1. Mo4S7Se (P3m1, No. 156), Fe_{Mo} (site 3 of 4), 1-in-16 replacement: PBE+D3(BJ) net μ_spin per cell 2 μ_B, highest spin moment of any atom 1.688 μ_B
2. rock-salt lithium bromide (Fm-3m, No. 225), Mn_{Li}, 6.25% Mn substitution: PBE calculated width of the largest electronic gap close to E_F 2.164 eV, calculated occupied-unoccupied gap 0.000 eV [measured: undoped LiBr (Fm-3m): band gap = 7.9 eV]
3. Li3Sb (Fm-3m), (110) surface, 11.5 Å film: PBEsol ionization potential (IP) 4.00 eV [measured: Li3Sb (α, Na3As type, P63/mmc): ionisation energy = 3.9 eV (photoemissive threshold)]
4. hafnium monosilicide, thin (001)-oriented layer, roughly 8 Å in thickness, outermost Hf sites occupied by Pt: PBEsol calculated VBM–CBM gap 0.00 eV
5. zirconium carbosulfide MAX phase, H_{i}[0], 32-atom supercell, referenced to the pure elements: PET-OMAD-S (machine-learned potential) ΔE_f 0.76 eV
6. Ga (Cmce): PET-MAD-S 1.6 (machine-learned potential) V/N 19.2 A^3/atom [measured: volume = 19.47 Å³/atom (diffraction)]
7. Sc3Al2InN6 (Pmm2, No. 25): PBEsol formation energy per atom -1.37 eV per atom
8. CuPt-type InGaP2: SevenNet-l3i5 (machine-learned potential) V/N 23.6 A^3/atom
9. boron thiophosphate(100) slab (I-4, No. 82), 5.3 Å thin film: PBE0@PBE electron affinity χ 2.72 eV
10. SnPtS2Se2 (P3m1, No. 156), Se_{Pt}[0], 24 atoms per supercell: HSE06@PBE (remark: doubtful: the step to a band edge, which was taken from another method's bands, may not hold here) calculated width of the largest electronic gap close to E_F 0.649 eV, calculated occupied-unoccupied gap 0.649 eV
11. zinc germanium nitride (R3m, No. 160): PBE0 calculated width of the largest electronic gap close to E_F 1.002 eV, calculated occupied-unoccupied gap 1.002 eV [measured: ZnGeN2 (beta-NaFeO2-type orthorhombic, Pna21): band gap = 3.4 eV (powder, UV-vis diffuse reflectance)]
12. trigonal selenium, Sb_{Se}, 1-in-27 replacement: PBE+D3(BJ) a-axis length 4.066 Å, c lattice constant 5.159 Å, mean dopant–neighbour distance over the 2 closest atoms 2.677 Å, change in cell volume per atom 0.783 %